DFT results

Formula, Symmetry, System, Functional, Remark, Result, measured
ordered PbS₀.₂₅Se₀.₇₅, #65, -, M06-SX, -, volume 29.2 Å³ per atom, -
HfTi₄MoSi₄, #83, -1.2% uniaxial strain along [110], OFR2, -, density of states within about 0.2 eV of the Fermi level 0.477 states/eV per atom, -
Ta₄Ni, #69, -, PBEsol+DMFT, -, largest lasting moment of a d shell in the paramagnet 0.068 μB; largest instantaneous moment of a d shell 1.055 μB; mass enhancement of the quasiparticles 1.046, -
ordered In₂S₂Se₀.₅Te₀.₅, #12, -, r²SCAN, doubtful: it includes the strain energy of another functional's geometry, formation energy -0.21 eV per atom, -
PdSBr, #12, -, r²SCAN+rVV10, doubtful, electron effective mass 0.63 electron masses, -
In₂CN₂O₂, #194, -, GGA-PBEsol, -, elastic constant C33 224.7 GPa; elastic constant C44 13.16 GPa; Poisson's ratio (Hill average) 0.434; longitudinal speed of sound in a polycrystal 5.398 km/s; transverse speed of sound in a polycrystal 1.845 km/s; elastic Debye temperature 269.2 K, -
Hf₄CN, #65, -, MN12-SX, -, calculated band gap 0.00 eV, -
gallium vanadate, #63, on the lattice of AlVO4, HSE, -, calculated smallest direct gap 4.991 eV, -
ScRu₂As₂, #139, on the lattice of ScRu2P2, OFR2, -, density of states within about 0.2 eV of the Fermi level 0.392 states/eV per atom, -
PtAgCuAl, #47, -, GGA-PBEsol, -, transverse speed of sound in a polycrystal 2.094 km/s; elastic Debye temperature 290.1 K, -
Ag7In, Pmmm, on the lattice of Ag7Al, GGA-PBEsol, -, elastic Debye temperature 233.5 K, -
C₁₁H₁₂FIN₄O₃, #1, -, HSE06+D3(BJ), -, calculated smallest direct gap 4.059 eV; hole mass (harmonic mean over directions) 2.435 m_e, -
Sc6TeO12, R-3, at 4 GPa, r²SCAN, -, volume 11.2 Å³ per atom, -
krypton, #225, at 1.5 GPa, r²SCAN+D3(BJ), -, volume 37.2 Å³ per atom, -
Bi3SbS3, P21/m, -2% biaxial strain in the (100) plane, PET-MAD-S 1.6 (machine-learned potential), -, "energy relative to the unstrained cell 5.578 meV/atom; mean in-plane stress, positive in tension -1.471 GPa", -
CuAl2-type dichromium boride, -, at 1.5 GPa, HSE, -, calculated band gap 0.00 eV, "Cr2B (tetragonal, I4/mcm) at ambient pressure: band gap 0 eV (metallic, no gap)"
ScCo₃B₂, #191, -, PET-OMat-S (machine-learned potential), -, formation energy -0.54 eV per atom, -
TaCr2Ga, P4/mmm, -, r²SCAN, -, density of states within about 0.2 eV of the Fermi level 0.571 states/eV per atom; mean Fermi velocity 3.404 10⁵ m/s; spin polarisation near the Fermi level -55.28 %; largest spin moment on one atom 2.294 μB, -
FeCuC₅N₆O, #107, -0.8% biaxial strain in the (110) plane, GGA-PBEsol, -, "largest spin moment on one atom 0.625 μB; energy relative to the unstrained cell 1.013 meV/atom; mean in-plane stress, positive in tension -0.845 GPa", -
K2Au2HfTe4, C222, -, r²SCANh, -, calculated band gap 1.27 eV, -
CH₃Br, #14, on the lattice of CH3Cl, rVV10, -, calculated smallest direct gap 4.289 eV, -
PdNiSi₂, #11, at 6 GPa, HSE, -, calculated band gap 0.00 eV, -
beta-lutetium pyrosilicate, -, -, SevenNet-0 (machine-learned potential), -, shear modulus (Hill average) 63.86 GPa; Young's modulus (Hill average) 167.6 GPa; Poisson's ratio (Hill average) 0.312; longitudinal speed of sound in a polycrystal 6.163 km/s; transverse speed of sound in a polycrystal 3.222 km/s; elastic Debye temperature 459.8 K, Young's modulus 178 GPa
Hf₂Ir₃Ni₃, #47, -0.75% biaxial strain in the (010) plane, GGA-PBEsol, -, volume 13.8 Å³ per atom, -
ordered Mg₀.₂Hg₀.₄Zn₀.₄Te, #44, -, HSE, -, volume 32.4 Å³ per atom, -
ordered Ba₀.₅Ca₀.₅Cd₂As₂, #65, -, r²SCAN, -, volume 25.5 Å³ per atom, -
Ru₃Pd₃Al₅Sn, #35, -1% biaxial strain in the (001) plane, GGA-PBEsol, -, volume 14.0 Å³ per atom, -
ordered Ge₁.₅Si₁.₅N₄, #146, -, evGW@r²SCAN, -, calculated smallest direct gap 5.696 eV, -
Ga₅AlAs₄Sb₂, #156, -, PET-OMat-S (machine-learned potential), -, lowest optical phonon at the zone centre (negative if imaginary) 30.49 cm⁻¹, -
pyrochlore calcium pyrotantalate, -, -0.5% uniaxial strain along [110], r²SCAN, -, volume 12.9 Å³ per atom, unstrained Ca2Ta2O7 (Fd-3m): volume 12.67 Å³/atom (diffraction)
C₄H₁₂Si, #62, at 6 GPa, HSE06+D3, -, calculated band gap 8.01 eV, -
TaB, Cmcm, +1% biaxial strain in the (001) plane, WC, -, density of states within about 0.2 eV of the Fermi level 0.219 states/eV per atom; mean Fermi velocity 6.512 10⁵ m/s, -